[DFT (r2SCAN)] CsAlSi4Te10 [I-4]: energy of formation = -0.3 eV/atom
[DFT (r2SCAN)] Co2AlB2 [Cmmm]: volume = 9 Å³/atom
[r2SCAN+rVV10] scheelite-type ErVO4: volume = 11 Å³/atom; vs measured: ErVO4 (I41/amd): volume 13.17 Å³/atom (diffraction)
[DFT (r2SCAN)] Ti2IrBe [Fm-3m], (110) surface, slab: large: adsorption energy of Cl by r2SCAN = -2.76 eV, adsorption energy of OH by r2SCAN = -2.54 eV
[r2SCAN+U] CuVO3 [Pnma]: density = 4.26 g/cm³, energy above competing phases = 76 meV/atom
[DFT (r2SCAN)] LiCu5As2S8 [Pm]: energy of formation = -0.4 eV/atom
[DFT (r2SCAN)] Ir5Si4 [P2_1/m]: net moment = 0.0 μB/atom
[DFT (r2SCAN)] Ca3MgZrO6 (10-11) surface [R-3c]: surface energy = 1.0 J/m2
[G0W0@r2SCAN] AlP [P-3m1]: calculated least direct gap by G0W0 with spin-orbit coupling = 2.81 eV, calculated excess of the least direct gap over the band gap by G0W0 with spin-orbit coupling = 1.00 eV
[DFT (r2SCAN)] AuScO2 [P63/mmc]: density = 8.24 g/cm³, energy above competing phases = 15 meV/atom, cohesive energy = 5.69 eV/atom
[DFT (r2SCAN)] Er3ZnN (001) surface [Pnma]: work function = 2.6 eV
[DFT (r2SCAN)] Cu2PdO4 [C2/m] (remark: the magnetic order is undecided): net moment = 0.0 μB/atom
[r2SCAN+rVV10] CsRbNi18In16Sb4 [R3m]: energy of formation = -0.2 eV/atom
[DFT (r2SCAN)] Ni5As4S2 [P-3m1]: bulk modulus = 73 GPa
[DFT (r2SCAN)] Sr10As2Se7 [P2_1/c], neutral selenium vacancy, Se-rich regime: defect formation energy = 5.0 eV
[DFT (r2SCAN)] NiP4 [P2_1/c]: net moment = 0.0 μB/atom
[DFT (r2SCAN)] TiIrGe [Pnma], oxygen at an interstitial site: binding energy of one added O atom = 1.68 eV, volume that one added O atom takes up = 9.1 Å³, change of the cell's net moment with one O atom added = 0.00 μB
[DFT (r2SCAN)] Sc2AlSi2 [P4/mbm]: volume = 17 Å³/atom
[DFT (r2SCAN)] Pt4B [P-3m1]: energy of formation = -0.1 eV/atom
[DFT (r2SCAN)] Hf3AuGa [Pmn21]: bulk modulus = 139 GPa
[r2SCAN, harmonic] Li4Cu2AsP [Pmn2_1]: lowest optical phonon at Γ (negative if imaginary) by r2SCAN = 60 cm⁻¹, highest phonon at Γ without the LO shift by r2SCAN = 439 cm⁻¹, lowest phonon among the waves that double the cell (negative if imaginary) by r2SCAN = 34 cm⁻¹, most imaginary phonon (negative, or 0 if there is none) by r2SCAN = 0 cm⁻¹, top of the phonon spectrum by r2SCAN = 439 cm⁻¹, mean phonon frequency by r2SCAN = 230 cm⁻¹
[hybrid DFT (HSE06)] BaBeTe2 [I-42d]: calculated band gap = 1.7 eV
[DFT (r2SCAN)] Sc3ThHfCN4 [C2/m]: energy of formation = -1.8 eV/atom
[DFT (r2SCAN)] Ba6ZnSnO2 [Pmma]: largest atomic moment = 0.31 μB, magnetisation = 0.00 T, size of the spin polarisation at Fermi level = 0.00 %, lead of parallel spins over the best other order = -19 meV per magnetic atom